Calculated properties

Crystal  Symmetry  System  Functional  Remark  Result  observed
Ca₃AgZn  Pmc2₁  -  r2SCAN, with independent particles  -  film's extinction coefficient k at 365 nm 1.66; film's refractive index n at 365 nm 0.63  -
K₂ZnO₂  Ibam  -  r²SCAN  -  formation energy -1.5 eV/atom  -
Sr4As2O  I4/mmm  -  r²SCAN  without LO-TO splitting  highest zone-center phonon 357 cm-1  -
Ca₆Rh₂In  Immm  -  r²SCAN  -  shear modulus 21 GPa; Young's modulus 52 GPa  -
Fe₃Co₄Ge  P4/mmm  -  r2SCAN+DMFT at 600 K with a fixed double counting  -  resistivity's change with a tenth of the assumed scattering rate 6 %; paramagnet's power factor at 600 K by DMFT 1.7 μW/(cm K²); paramagnet's electronic thermal conductivity at 600 K by DMFT 11.6 W/(m K)  -
AlAs  -  -  Boltzmann equation in r2SCAN+rVV10  -  share of the lattice thermal conductivity that is tunnelling between modes at 300 K by the Boltzmann equation in r2SCAN 0.33 %; ratio of the best direction's lattice thermal conductivity to the worst's at 300 K by the Boltzmann equation in r2SCAN 1.00; lattice thermal conductivity in its worst direction at 300 K by the Boltzmann equation in r2SCAN 100.20 W/(m K); mean width of the phonons, as a share of their frequency, at 300 K by the Boltzmann equation in r2SCAN 0.26 %; mean lattice thermal conductivity at 300 K by the Boltzmann equation in r2SCAN 100.20 W/(m K)  thermal conductivity = 84 W/(m K) (sphalerite, 300 K)
GeAsN₃  P2₁  -  r²SCAN  -  volume 13 Å³/atom  -
Ba₂PdSn₃  Fmmm  -  r²SCAN  -  shear modulus 23 GPa; Young's modulus 57 GPa  -
GdB2C2  P4/mbm  -  r²SCAN  -  share of the positive part of the expansion at 300 K that modes with a negative Grüneisen parameter cancel, by r2SCAN 0.00 %; mean linear thermal expansion at 300 K in the full quasi-harmonic approximation by r2SCAN 6.0 10⁻⁶/K; product of Young's modulus and the square of r2SCAN's mean linear expansion at 300 K 10.8 J/(m³ K²)  -
MgCdSn2As4  I-4  -  r²SCAN  -  lattice thermal conductivity along a at 300 K by the Boltzmann equation in r2SCAN 8.49 W/(m K); lattice thermal conductivity along b at 300 K by the Boltzmann equation in r2SCAN 8.49 W/(m K); lattice thermal conductivity along c at 300 K by the Boltzmann equation in r2SCAN 8.23 W/(m K); free path beyond which half of the heat is carried at 300 K by the Boltzmann equation in r2SCAN 250.1 nm; mean lattice thermal conductivity with one isotope of each element at 300 K by the Boltzmann equation in r2SCAN 8.54 W/(m K); share of the heat-carrying phonons' scattering that is by four-phonon collisions at 300 K by the Boltzmann equation in r2SCAN 13.3 %  -
MgSn₂O₃  Pnma  -  r²SCAN  -  density 5.47 g/cm³; energy above competing phases 98 meV/atom; cohesive energy 4.60 eV/atom  -
TaAu₄  I4/mmm  -  r²SCAN  -  bulk modulus 169 GPa  -
Bi₄Te₅S  R-3m  -  optB86b-vdW  -  volume 33 Å³/atom  -
CaGeO₃ wollastonite(1 0 -1) surface  -  -  r²SCAN  -  surface energy 0.8 J/m2  -
Ca₂Ga₂GeO₇  P2₁  -  DD-r2SCANH with spin-orbit coupling  -  calculated band gap 6.7 eV  -
CuMg₂InS₄  Pmn2₁  temperature: 300  Boltzmann equation in r2SCAN  -  mean lattice thermal conductivity in r2SCAN at 300 K 6.2 W/(m K); lattice thermal conductivity in its worst direction at 300 K by the Boltzmann equation in r2SCAN 5.52 W/(m K); ratio of the best direction's lattice thermal conductivity to the worst's at 300 K by the Boltzmann equation in r2SCAN 1.23; mean width of the phonons, as a share of their frequency, at 300 K by the Boltzmann equation in r2SCAN 2.23 %; share of the lattice thermal conductivity that is tunnelling between modes at 300 K by the Boltzmann equation in r2SCAN 2.91 %  -
Ta₅W₂  I4/mmm  spin-orbit: if heavy  the bands' velocities (r2SCAN, with PBEsol's spin-orbit correction)  -  plasma energy in r2SCAN, with any correction for spin-orbit coupling 6.92 eV  -
In₅Se₅Br  Pmn2₁  -  r²SCAN  -  volume 28 Å³/atom  volume = 26.48 Å³/atom (diffraction)
Fe₈Al₃  R-3m  -  r²SCAN  -  formation energy -0.2 eV/atom  -
Y₄Co₃Cu  Pmm2  -  G0W0 from r2SCAN  -  lifetime of electrons at 2 eV by G0W0 3.4 fs; inelastic mean free path of electrons at 2 eV by G0W0 1.0 nm; inelastic mean free path of electrons at 5 eV by G0W0 0.3 nm; lifetime of holes at 2 eV by G0W0 4.4 fs; inelastic mean free path of holes at 2 eV by G0W0 0.3 nm  -
Li₂CaSiO₄  I-42m  -  r²SCAN  -  volume 10 Å³/atom  volume = 10.33 Å³/atom (diffraction)
CsSrSiO3(OH)  P21  -  r2SCANh  -  electronic permittivity 2.63; lowest optical vibration at Γ 62 cm⁻¹; highest vibration at Γ, with the longitudinal shift 2777 cm⁻¹  -
Ti₅Te₄  I4/m  -  r²SCAN  -  largest atomic moment 1.19 μB; magnetisation 0.00 T; size of the spin polarisation at Fermi level 0.00 %; lead of parallel spins over the best other order -52 meV per magnetic atom  -
BiGeTe₃  P-31m  temperature: 600, bands: hse06, carriers: electrons, doping: 19  strained cells' levels (r2SCAN, without spin-orbit coupling)  -  electrons' deformation potential 3.9 eV  -